SnNb3S8 (R3m, #160) | GFN1-xTB (tight binding) (remark: doubtful: it relaxed to a cell whose proportions differ from the given one's by over 8%) | mean density of states in a window of roughly ±0.4 eV centred on EF 0.809 states/eV per atom | elastic stiffness c11 109.5 GPa | elastic stiffness c12 53.11 GPa | elastic stiffness c13 32.60 GPa | elastic stiffness c33 121.7 GPa | elastic stiffness c44 -19.51 GPa
VSbO3 (P4mm, #99) | LDA (remark: not the ground state) | mean density of states in a window of roughly ±0.4 eV centred on EF 0.587 states/eV per atom | largest local spin magnetic moment μ_spin 1.158 μB
Co2RhFe3 (Pmma, #51), +1.6% strain along [001], no Poisson relaxation | PBE | mean density of states in a window of roughly ±0.4 eV centred on EF 0.819 states/eV per atom | spin polarisation in the vicinity of the Fermi level -58.10 % | largest local spin magnetic moment μ_spin 2.978 μB | total energy per atom referenced to zero strain 2.101 meV per atom | uniaxial stress σ (positive in tension) 3.786 GPa
Au2CuSn3 (C2/m) | BLYP | mean density of states in a window of roughly ±0.4 eV centred on EF 0.414 states/eV per atom
CrFePtPd (Pmm2), +3.38% shear strain between [001] and [010] | vdW-DF-cx | mean density of states in a window of roughly ±0.4 eV centred on EF 0.941 states/eV per atom | largest local spin magnetic moment μ_spin 2.874 μB
PbSnSi2Ge4 (Pm, #6) | PBE | mean density of states in a window of roughly ±0.4 eV centred on EF 0.095 states/eV per atom
VNbTi2O8 (Immm, #71), -2.4% biaxial (010) strain at constant perpendicular cell length | PBEsol | mean density of states in a window of roughly ±0.4 eV centred on EF 0.361 states/eV per atom | spin polarisation in the vicinity of the Fermi level 66.17 % | largest local spin magnetic moment μ_spin 1.105 μB | total energy per atom referenced to zero strain 25.64 meV per atom | ⟨σ∥⟩ (tension positive) -16.94 GPa
ordered Nb0.75Ta0.25O2 (C222, #21), at 16 GPa | r2SCAN (remark: doubtful: the average over energy may be far from the value at the Fermi level itself, and can even change the other way) | mean density of states in a window of roughly ±0.4 eV centred on EF 0.157 states/eV per atom
NiCo2Ru2Si10 (R3m, #160), +3% biaxial (0001) strain at constant perpendicular cell length | PBEsol | mean density of states in a window of roughly ±0.4 eV centred on EF 0.404 states/eV per atom | total energy per atom referenced to zero strain 28.38 meV per atom | ⟨σ∥⟩ (tension positive) 10.40 GPa
Ru4Pt2NiAl7 (P4mm), at 6 GPa | LDA | mean density of states in a window of roughly ±0.4 eV centred on EF 0.433 states/eV per atom
KRu4O8 (I4/m), +1% uniaxial strain along [001], other dimensions held | PBEsol | mean density of states in a window of roughly ±0.4 eV centred on EF 0.688 states/eV per atom
Au4Hf3 (R-3, #148) | optB86b-vdW | mean density of states in a window of roughly ±0.4 eV centred on EF 0.826 states/eV per atom
ordered TiSi0.5Ge0.5 (P2_1/m, #11), biaxially strained by +1% in the (001) plane | PBE | mean density of states in a window of roughly ±0.4 eV centred on EF 0.452 states/eV per atom
NbW3O8 (P2/m) | PBEsol | mean density of states in a window of roughly ±0.4 eV centred on EF 0.363 states/eV per atom
ordered Hf0.5Zr0.5N (P4mm, #99) | WC | mean density of states in a window of roughly ±0.4 eV centred on EF 0.305 states/eV per atom
Cu3Ti4YO12 (Im-3, #204), uniaxial strain ∥ [111]: +1.6% | PBE | mean density of states in a window of roughly ±0.4 eV centred on EF 0.200 states/eV per atom | largest local spin magnetic moment μ_spin 0.425 μB | total energy per atom referenced to zero strain 1.882 meV per atom | uniaxial stress σ (positive in tension) 3.779 GPa
GaPt (P4/mmm, #123) | r2SCAN | mean density of states in a window of roughly ±0.4 eV centred on EF 0.315 states/eV per atom
MoPdS4 (Imma, #74) | PBE | mean density of states in a window of roughly ±0.4 eV centred on EF 0.587 states/eV per atom
PdRuOs4 (Cmme), on the lattice of PdRuFe4 | r2SCAN | mean density of states in a window of roughly ±0.4 eV centred on EF 1.244 states/eV per atom
Ti3WO8 (Cm, #8), -2.4% biaxial (001) strain at constant perpendicular cell length | LDA | mean density of states in a window of roughly ±0.4 eV centred on EF 0.204 states/eV per atom | total energy per atom referenced to zero strain 20.43 meV per atom | ⟨σ∥⟩ (tension positive) -12.39 GPa
AlW3C2 (P6_3/mmc, #194), uniaxial strain ∥ [0001]: -1.6% | LDA | mean density of states in a window of roughly ±0.4 eV centred on EF 0.640 states/eV per atom
Hf3ZrMoWN6 (R3), -1.2% biaxial strain in the (0001) plane | r2SCAN | mean density of states in a window of roughly ±0.4 eV centred on EF 0.372 states/eV per atom | total energy per atom referenced to zero strain 5.372 meV per atom | ⟨σ∥⟩ (tension positive) -6.532 GPa
PVO4 (Cmmm, #65), biaxially strained by +2.4% in the (001) plane | PBEsol | mean density of states in a window of roughly ±0.4 eV centred on EF 0.384 states/eV per atom | largest local spin magnetic moment μ_spin 1.029 μB | total energy per atom referenced to zero strain 15.66 meV per atom | ⟨σ∥⟩ (tension positive) 11.48 GPa [lab value: unstrained PVO4 (Cmcm): ordered moment 0.8 μB (for V, 2 K, neutron powder diffraction)]
AlPN2 (P3m1, #156) | LDA | mean density of states in a window of roughly ±0.4 eV centred on EF 0.165 states/eV per atom
Al2Zn3Ge3N8 (Pm, #6), uniaxial strain ∥ [100]: -0.8% | PBEsol | mean density of states in a window of roughly ±0.4 eV centred on EF 0.144 states/eV per atom | total energy per atom referenced to zero strain 0.470 meV per atom | uniaxial stress σ (positive in tension) -1.446 GPa
Al2Mo3Ti3C4 (P3m1, #156), at 7.5 GPa | LAK | mean density of states in a window of roughly ±0.4 eV centred on EF 0.381 states/eV per atom
VMo2WTe8 (Pm, #6), biaxially strained by -1% in the (001) plane | PBE | mean density of states in a window of roughly ±0.4 eV centred on EF 0.358 states/eV per atom
Zr7Co6 (R-3m), on the lattice of Nb7Co6 | PBE | mean density of states in a window of roughly ±0.4 eV centred on EF 0.911 states/eV per atom
CrSb2 (Fdd2), -3% biaxial strain in the (010) plane | LDA | mean density of states in a window of roughly ±0.4 eV centred on EF 0.379 states/eV per atom | largest local spin magnetic moment μ_spin 2.956 μB [lab value: unstrained CrSb2 (marcasite, Pnnm): ordered moment 1.94 μB (for Cr, neutron diffraction)]
ordered W0.5Mo1.5N (C2/m, #12), biaxially strained by +1% in the (010) plane | LDA | mean density of states in a window of roughly ±0.4 eV centred on EF 0.568 states/eV per atom | total energy per atom referenced to zero strain 4.258 meV per atom | ⟨σ∥⟩ (tension positive) 6.002 GPa
VMoSe4 (P21/m) | PBE+D3(BJ) | mean density of states in a window of roughly ±0.4 eV centred on EF 0.450 states/eV per atom | spin polarisation in the vicinity of the Fermi level 5.64 % | largest local spin magnetic moment μ_spin 0.600 μB
Co3Te4 (Fd-3m, #227), biaxially strained by +2% in the (001) plane | PBE | mean density of states in a window of roughly ±0.4 eV centred on EF 0.686 states/eV per atom | largest local spin magnetic moment μ_spin 0.000 μB | ⟨σ∥⟩ (tension positive) 2.383 GPa | spin polarisation in the vicinity of the Fermi level -7.50 %